Simulation summary

Calculations on DyGa<sub>2</sub>Sn<sub>14</sub> (space group F-43m) with r²SCAN yield a bulk resistivity at room temperature of 87 micro-ohm cm. Calculations on HgZnSe<sub>2</sub> (space group I-42d) with HSE06 yield a net magnetic moment μ of 0.0 μB per atom. Calculations on tungsten disulphide (space group P6<sub>3</sub>/mmc) with HSE06+D3 yield a HSE06-calculated scattering efficiency S of the strongest Raman band above 50 cm⁻¹ of 2467.5 10⁻⁹ per cm and steradian, a sum of HSE06 scattering efficiencies of all Raman peaks above 50 cm⁻¹ excluding longitudinal optical phonons of 4663.1 10⁻⁹ per cm and steradian, a fraction of the total integrated Raman intensity in the strongest peak (HSE06) of 53 % and a frequency of the highest optical mode at Γ calculated with the HSE06 hybrid functional, neglecting LO–TO splitting of 471 1/cm. Measurements on it find a highest zone-centre phonon of 438 cm⁻¹ (at 300 K, by infrared reflectance, on a pressed pellet). Calculations on Be<sub>3</sub>WN<sub>4</sub> (space group Pmn2<sub>1</sub>) with r²SCAN yield an enthalpy of formation of -1.0 eV/atom. Calculations on LaSnBi (space group Cmcm) with r²SCAN yield an elastic shear modulus of 33 GPa and a Young's modulus of 83 GPa. With r²SCAN, we obtain for the (122) surface of PbZrO3 (space group Amm2) a γ<sub>surf</sub> of 1.1 J/m². With PBEsol, we obtain for ZnAs2 (space group Pna21) (carriers: holes, per-atom: 0.05) a superconducting T<sub>c</sub> at 0.05 holes/atom of 5.6 K, a T<sub>c</sub> (anisotropic, 0.05 holes/atom) of 6.3 K, a λ at 0.05 holes/atom of 0.74 and an electron-phonon-coupling-weighted log-average phonon energy at a hole concentration of 0.05 per atom of 13.0 meV. With r²SCAN+rVV10, we obtain for the Al<sub>9</sub>Sb<sub>5</sub>Te<sub>6</sub> (010) surface (space group Pmm2) an E<sub>vac</sub> − E<sub>VBM</sub> of 5.0 eV. Calculations on NaYMgTeSe<sub>2</sub> (space group R3m) with HSE06 yield a calculated band gap of 2.1 eV. With r²SCAN, we obtain for Cd<sub>4</sub>Se<sub>3</sub>S (space group I-42m) a cell volume per atom of 28 Å³/atom. Calculations on CaCo<sub>2</sub>O<sub>4</sub> (space group Pnma) with r²SCAN yield a cell volume per atom of 9 Å³/atom. With a learned potential, on a structure that the potential relaxed and DFT didn't, we obtain for KBiTi<sub>2</sub>O<sub>6</sub> (space group Pmma) a MLIP-relaxed volume (no DFT relaxation) of 11.86 Å³/atom, a MLFF formation energy E<sub>form</sub> of the MLFF-optimised structure without DFT re-optimisation of -2.582 eV/atom and a ML-potential decomposition energy (negative if stable, structure relaxed by the potential and not by DFT) of 51 meV/atom. With r²SCAN, we obtain for Cs<sub>3</sub>BaZrSbTe<sub>3</sub> (space group P2<sub>1</sub>/c) a calculated min. direct gap of 1.66 eV. Calculations on Na<sub>2</sub>ZnPbSn<sub>4</sub> (space group P1) (temperature: 600, bands: hse06, carriers: holes, doping: 19) with r²SCAN's bands fitted to HSE06's (with spin-orbit coupling) yield a SOC-included HSE06 gap of the input bands of 0.37 eV. With r²SCAN with spin-orbit coupling, by independent particles and with the shift to HSE06's gap, at 589 nm, we obtain for Sr<sub>2</sub>AuO<sub>3</sub> (space group C2/m) (gap: HSE06, wavelength: 589, thickness: 500) a refractive index at 589 nm including spin-orbit coupling (for photon energies below the direct gap) of 3.06 and a Δn at 589 nm (with SOC, for hν < direct E<sub>g</sub>) of 1.898. With r²SCAN, we obtain for PbMgS<sub>2</sub> (space group R-3m) a net magnetic moment μ of 0.0 μB per atom. Calculations on the CuPd<sub>3</sub>O<sub>4</sub> (211) surface (space group Pnnm) with r²SCAN+rVV10 yield a γ<sub>surf</sub> of 1.4 J/m². With r²SCAN, we obtain for BeZnSb<sub>4</sub> (space group P4<sub>1</sub>) a cell volume per atom of 29 Å³/atom. With r²SCAN+rVV10, we obtain for cubic magnesium stannide an enthalpy of formation of -0.3 eV/atom. In the lab, Mg2Sn (Fm-3m) shows a formation enthalpy of -76.57 kJ/mol (antifluorite, 300 K). With Eliashberg theory (on r²SCAN's linear response, with PBEsol's spin-orbit correction), we obtain for SrTh<sub>3</sub>Si<sub>8</sub> (space group P6/mmm) (spin-orbit: if heavy) a superconducting critical temperature T<sub>c</sub> from the isotropic Eliashberg equations of 2.9 K, an anisotropic Eliashberg T<sub>c</sub> (r2SCAN, with any spin-orbit correction) of 3.0 K, a total EPC strength of 0.60, an Allen-Dynes logarithmic average frequency ω<sub>ln</sub> (r2SCAN, any SOC correction included) of 18.9 meV, an electronic heat capacity coefficient calculated with r2SCAN, after any correction for spin-orbit interaction of 21.71 mJ/(mol K²) and a clean-limit λ<sub>L</sub> (r2SCAN, SOC-corrected where applicable) of 54 nm. With r²SCAN, we obtain for CaNiOs<sub>3</sub>Sb<sub>12</sub> (space group R-3) a ρ of 8.73 g/cm3, a cohesive energy per atom of 3.86 eV/atom and a density of states at the Fermi energy of 0.002 per eV per atom. With r²SCAN, we obtain for the LuHfPt<sub>2</sub>Sn<sub>2</sub> (001) surface (space group I-42d) a work function Φ of 4.3 eV. With r²SCAN, we obtain for BeGaBO<sub>4</sub> (space group I-4) an enthalpy of formation of -2.4 eV/atom. Calculations on Au<sub>5</sub>Si<sub>3</sub> (space group C2) with r²SCAN yield a cell volume per atom of 19 Å³/atom. Calculations on magnesium tetraphosphide (space group P4<sub>1</sub>2<sub>1</sub>2) with r²SCAN+rVV10 yield a ρ of 2.53 g/cm3 and a cohesive energy per atom of 3.61 eV/atom. Experiment gives MgP4 (CdP4 type, P21/c) a density of 2.56 g/cm³ (powder, directly measured density). Calculations on KCaAg8Au2 (space group Pmmm) with PBEsol yield a ρ of 9.01 g/cm3 and a density of states at the Fermi energy of 0.29 per eV per atom. With r²SCAN, we obtain for Mg2Al3Si5 (space group P4/mmm) a cell volume per atom of 16 Å³/atom. With r²SCAN, we obtain for Ta2P (space group P63/mmc) a cell volume per atom of 17 Å³/atom. With r²SCAN+rVV10, we obtain for TeSeO4 (space group Pmc21) an elastic shear modulus of 14 GPa and a Young's modulus of 36 GPa. Calculations on Mg3B5C (space group R32) with r²SCAN with the coupling to phonons yield an electronic heat capacity coefficient calculated with r2SCAN, after any correction for spin-orbit interaction of 2.38 mJ/(mol K²). With r²SCAN+U, we obtain for MgCoMnF<sub>6</sub> (space group P4<sub>2</sub>nm) a largest atomic magnetic moment of 4.25 μ_B, a magnetisation μ<sub>0M</sub> of 0.00 T and an E(lowest non-FM order) − E(FM) of -9 meV per magnetic atom. With the Boltzmann equation for a metal (r²SCAN, scaled by Ziman's formula, with PBEsol's spin-orbit correction), we obtain for HfTaZnGa4Ge (space group Pmm2) (spin-orbit: if heavy) a Ziman resistivity ρ<sub>e</sub>-ph at T = 77 K (r²SCAN plus SOC correction, if any) of 2.30 micro-ohm cm.